Calculated properties

DFT (PBEsol) run on CoAl (cobalt aluminide) [Pm-3m, #221], lattice parameters set to RuAl values (remark: without LO-TO splitting) finished: maximum zone-center phonon frequency (no LO-TO splitting) = 247 cm⁻¹
DFT (PBE) run on L12 NbCo3, -2% (001) biaxial strain (remark: without LO-TO splitting) finished: maximum zone-center phonon frequency (no LO-TO splitting) = 270 cm⁻¹
DFT (PBEsol) run on C2 Nb1 Ta1 [P-3m1, #164], lattice parameters set to TaMoC2 values (remark: without LO-TO splitting) finished: maximum zone-center phonon frequency (no LO-TO splitting) = 644 cm⁻¹
GFN1-xTB (tight binding) run on CaF2-type cobalt disilicide, pressure: 10 GPa (remark: without LO-TO splitting) finished: maximum zone-center phonon frequency (no LO-TO splitting) = 384 cm⁻¹
r2SCAN meta-GGA run on GeSi3 [P-4m2] (remark: without LO-TO splitting) finished: maximum zone-center phonon frequency (no LO-TO splitting) = 494 cm⁻¹ [lab value: Si0.75Ge0.25 (diamond-type random alloy, Fd-3m): highest zone-centre phonon = 502 cm⁻¹ (film, 300 K, Raman scattering)]
DFT (PBEsol) run on CsCdP3O6 [R3] (remark: without LO-TO splitting) finished: maximum zone-center phonon frequency (no LO-TO splitting) = 1066 cm⁻¹
PET-OMat-S (machine-learned potential) run on Nb1 O5 V1 [Cc, #9] (remark: without LO-TO splitting) finished: maximum zone-center phonon frequency (no LO-TO splitting) = 915 cm⁻¹
optB86b-vdW run on Li1 Pb1 [Fd-3m, #227] (remark: without LO-TO splitting) finished: maximum zone-center phonon frequency (no LO-TO splitting) = 213 cm⁻¹
PET-OMAD-S (machine-learned potential) run on Br2 Cd1 Cs1 I1 [P4/mmm, #123] (remark: without LO-TO splitting) finished: maximum zone-center phonon frequency (no LO-TO splitting) = 148 cm⁻¹
DFT (PBE) run on rocksalt titanium nitride [Fm-3m, #225] (remark: doubtful; without LO-TO splitting) finished: maximum zone-center phonon frequency (no LO-TO splitting) = 508 cm⁻¹
DFT (PBEsol) run on Co2 Ru1 Si6 [P-3m1, #164] (remark: without LO-TO splitting) finished: maximum zone-center phonon frequency (no LO-TO splitting) = 387 cm⁻¹
EAM (force field) run on Ag1 Al1 [R-3m, #166], lattice parameters set to AlCu values (remark: doubtful: it relaxed to a cell whose proportions differ from the given one's by over 8%; without LO-TO splitting) finished: maximum zone-center phonon frequency (no LO-TO splitting) = 347 cm⁻¹
PET-MAD-S 1.6 (machine-learned potential) run on Al6P2As3Sb [Cm], +0.8% uniaxial strain along [001] (remark: without LO-TO splitting) finished: maximum zone-center phonon frequency (no LO-TO splitting) = 393 cm⁻¹
GFN1-xTB (tight binding) run on As3 In7 P4 [Cm, #8] (remark: without LO-TO splitting) finished: maximum zone-center phonon frequency (no LO-TO splitting) = 343 cm⁻¹
DFT (PBE) run on Ba1 Nb2 O6 Sr1 [P4/mmm, #123] (remark: without LO-TO splitting) finished: maximum zone-center phonon frequency (no LO-TO splitting) = 633 cm⁻¹
r²SCAN+rVV10 run on Mg2AlTaO6 [Fm-3m] (remark: without LO-TO splitting) finished: maximum zone-center phonon frequency (no LO-TO splitting) = 986 cm⁻¹
PET-OMat-S (machine-learned potential) run on La3 Pb1 [Pm-3m, #221] (remark: without LO-TO splitting) finished: maximum zone-center phonon frequency (no LO-TO splitting) = 96 cm⁻¹
DFT (PBEsol) run on LuTaO4 (lutetium tantalate) [P-4m2, #115], pressure: 3 GPa (remark: without LO-TO splitting) finished: maximum zone-center phonon frequency (no LO-TO splitting) = 684 cm⁻¹
DFT (PBE) run on fluorite HfH2 [Fm-3m] (remark: without LO-TO splitting) finished: maximum zone-center phonon frequency (no LO-TO splitting) = 1259 cm⁻¹
r²SCAN+D3(BJ)-ATM run on rocksalt calcium selenide (remark: without LO-TO splitting) finished: maximum zone-center phonon frequency (no LO-TO splitting) = 186 cm⁻¹ [lab value: highest zone-centre phonon = 168 cm⁻¹ (single crystal, infrared reflection)]
DFT (PBE) run on diamond-cubic Ge [Fd-3m] (remark: without LO-TO splitting) finished: maximum zone-center phonon frequency (no LO-TO splitting) = 271 cm⁻¹ [lab value: highest zone-centre phonon = 300.5 cm⁻¹ (diamond cubic, 300 K, micro-Raman spectroscopy)]
PW91 run on InTe (indium monotelluride), atomically thin sheet (remark: without LO-TO splitting) finished: maximum zone-center phonon frequency (no LO-TO splitting) = 196 cm⁻¹
r2SCAN meta-GGA run on Au2 Na2 Se1 Te1 [P4mm, #99], pressure: 0.5 GPa (remark: without LO-TO splitting) finished: maximum zone-center phonon frequency (no LO-TO splitting) = 173 cm⁻¹
MACE-MPA-0 (machine-learned potential) run on Al2 Ba1 O6 Zr1 [P4/mmm, #123] (remark: without LO-TO splitting) finished: maximum zone-center phonon frequency (no LO-TO splitting) = 831 cm⁻¹